{"compound": "Lu2Si4TaNbO16", "space_group": "#115", "method": "PW91", "remark": "doubtful: it includes the strain energy of another functional's geometry", "formation enthalpy [eV per atom]": -2.90}
{"compound": "fluorite-type PtAl2", "space_group": "#225", "system": "neutral Pt monovacancy, periodic cell with 48 atoms", "method": "PBE", "avg. 1NN radial relaxation around the defect (+ outward, − inward) [Å]": -0.026, "maximum atomic displacement in the host lattice [Å]": 0.039}
{"compound": "K4Br3Cl", "space_group": "Im-3m", "system": "neutral K interstitial, 32-atom cell", "method": "PBEsol", "maximum atomic displacement in the host lattice [Å]": 0.959}
{"compound": "ordered W0.6Mo0.4", "space_group": "#12", "method": "PBEsol", "a [Å]": 12.95, "unit-cell parameter b [Å]": 4.452, "lattice constant c [Å]": 2.719, "D_calc [g/cm³]": 15.90, "nearest-neighbor distance averaged over all atoms [Å]": 2.718, "lattice angle β of the conventional cell [degrees]": 98.03}
{"compound": "ordered Zr0.5Ti0.5O2", "space_group": "#31", "system": "(1 0 0) surface, film 3.9 angstroms in thickness", "method": "PBE", "computed band-gap energy [eV]": 4.15, "measured": "bulk Zr0.5Ti0.5O2 (alloy, Pbcn): band gap = 3.65 eV (diffuse reflectance at room temperature)"}
{"compound": "ordered AlP0.25As0.75", "space_group": "#8", "system": "neutral Al-on-P antisite defect (site 2 of 2), periodic cell with 32 atoms", "method": "PBE", "remark": "doubtful: the moment doesn't fit the electron count, so bands are partly filled on this k-mesh", "computed maximum bandgap in the neighbourhood of the Fermi energy [eV]": 0.216, "computed highest occupied to lowest unoccupied eigenvalue gap [eV]": 0.000}
{"compound": "Ti2CN", "space_group": "#166", "system": "(11-20) surface, film 6.1 angstroms in thickness", "method": "PBE", "nearest-neighbor distance averaged over all atoms [Å]": 2.011, "extent of the slab's atomic coordinates along the surface normal [Å]": 4.589, "minimum distance between any two atoms [Å]": 1.979}
{"compound": "AgCuNiSn", "space_group": "#216", "system": "(1 1 0) surface, film 6.7 angstroms in thickness", "method": "r2SCAN", "work function Φ [eV]": 4.62}